{"formula": "CaInAl", "sg": "P-62m", "xc": "rev-vdW-DF2", "remark": "doubtful: it includes the strain energy of another functional's geometry", "formation energy from the elements [eV atom⁻¹]": -0.32}
{"formula": "TaN", "sg": "P-62m", "case": "+1.6% biaxial strain in the (0001) plane", "measured": "unstrained TaN (P-62m): volume = 11.34 Å³/atom (diffraction)", "xc": "PET-OMat-S (machine-learned potential)", "cell volume per atom [Å³ per atom]": 11.8}
{"formula": "hexagonal La2O3", "sg": "P-3m1", "case": "+2.4% shear strain between [0001] and [11-20]", "measured": "La2O3 (C-form, Ia-3): optical gap = 5.6 eV (film, onset of strong absorption, UV absorption edge)", "xc": "DD-PBE0", "calculated min. direct gap [eV]": 5.837}
{"formula": "LiScTe₂", "sg": "P3̄m1, No. 164", "xc": "DFT (PBEsol)", "remark": "doubtful", "orientationally averaged electronic relative permittivity ε_r,∞": 12.77, "mean long-wavelength refractive index": 3.573}
{"formula": "Ti₂IrB₂", "sg": "P4/mbm, No. 127", "xc": "r2SCAN meta-GGA", "density [g/cm³]": 9.284, "average nearest-neighbor distance [Å]": 2.145, "lattice parameter a [Å]": 5.720, "c [Å]": 3.385, "⟨d_NN⟩ (Ir site, 12-fold coordination) [Å]": 2.573}
{"formula": "AlGa₃N₄", "sg": "P4̄3m, No. 215", "xc": "DFT (PBEsol)", "polycrystalline longitudinal sound velocity [km/s]": 7.865, "transverse elastic wave velocity in the polycrystal [km/s]": 4.472, "θ_D^el [K]": 662.7}
{"formula": "Hf3VCN2", "sg": "I4mm", "xc": "r2SCAN meta-GGA", "density [g/cm³]": 11.67, "average nearest-neighbor distance [Å]": 2.155, "lattice parameter a [Å]": 4.453, "c [Å]": 8.990, "⟨d_NN⟩ (V site, 5-fold coordination) [Å]": 2.195}
{"formula": "MgAg₂SnS₄", "sg": "P4̄2m, No. 111", "xc": "r2SCAN meta-GGA", "calculated min. direct gap [eV]": 0.938}